Computed values

At the PBEsol level, Rb2PdC2 in P-3m1, No. 164 (remark: without LO-TO splitting) shows a highest-frequency Γ mode without LO–TO splitting of 1823 cm⁻¹. In experiments on it, the highest zone-centre phonon is 1842 cm⁻¹ (powder, Raman).
According to SCAN, SiSn in Pmma, No. 51 (-2.4% (001) biaxial strain) (remark: without LO-TO splitting) has a highest-frequency Γ mode without LO–TO splitting of 444 cm⁻¹.
At the PBEsol level, Os in P63/mmc, No. 194 (+2% (11-20) biaxial strain) (remark: without LO-TO splitting) shows a highest-frequency Γ mode without LO–TO splitting of 202 cm⁻¹.
According to PBEsol, Cd2BiCl in P-6m2, No. 187 (remark: without LO-TO splitting) has a highest-frequency Γ mode without LO–TO splitting of 150 cm⁻¹.